Computed values

compound  space group  method  result  measured
La₂OSe₂  P2₁/c, monoclinic  r2SCAN+rVV10  κ_lat along the a axis at 300 K from the phonon Boltzmann equation in r2SCAN 2.27 W/m-K; lattice thermal conductivity along the b axis at 300 K (BTE, r2SCAN) 2.88 W/m-K; phonon thermal conductivity along the c axis at 300 K from r2SCAN Boltzmann transport calculations 2.63 W/m-K; cutoff MFP giving half of the total lattice thermal conductivity at 300 K by the BTE with the r2SCAN meta-GGA 33.7 nm; isotopically pure average lattice thermal conductivity at 300 K (r2SCAN, BTE) 2.59 W/m-K; fractional four-phonon contribution to the inverse lifetime of heat-carrying phonons at 300 K from Boltzmann transport theory at the r2SCAN level 4.6 %  -
sylvanite AgAuTe₄ (010)  -  r2SCAN+rVV10  ionisation energy 4.71 eV  -
double perovskite Ba₂MnWO₆  Fm3̄m, cubic  Boltzmann equation in r2SCAN+U  proportion of κ_lat due to intermode phonon tunnelling at 300 K (Boltzmann transport, r²SCAN+U) 7.87 %; mode-averaged phonon linewidth normalized by frequency at 300 K in r2SCAN with a Hubbard U correction 2.2 %  -
stannite Cu₂CdSnSe₄  -  r2SCAN+rVV10  bulk modulus B0 64 GPa  -
RbLaTa₂O₇  P4/mmm, tetragonal  DFT-HSE06  theoretical bandgap energy 3.86 eV  band gap 3.88 eV (powder, diffuse reflectance)
KBaCd2V3O11  P21/c  r2SCAN+U  bulk modulus B0 43 GPa  -
LuZnGaO₄  P2/m, monoclinic  DFT-r2SCAN  volume 11.9 Å³ per atom  -
LaCu3Si2  C2/m  DFT-r2SCAN  volume 16.4 Å³ per atom  -
LiAl(CO₃)₂  R3̄, rhombohedral  r2SCAN+U  formation enthalpy -2.19 eV atom⁻¹  -
Fe₁₃Ti₇O₃₀  P1, triclinic  r2SCAN+U  formation enthalpy -2.31 eV atom⁻¹  -
HfZr₅N₆  C2/m, monoclinic  DFT-r2SCAN  superconducting gap variation over the Fermi surface (r2SCAN) 42 %; ξ_clean (r²SCAN) 53 nm; clean-limit London penetration depth (r2SCAN) 35 nm; λep⟨(ħω)²⟩ with the r²SCAN functional 1178 meV²; ω_log 28.4 meV  -
Ti₄Zn₂O  Fd3̄m, cubic  DFT-r2SCAN  volume 13.7 Å³ per atom  -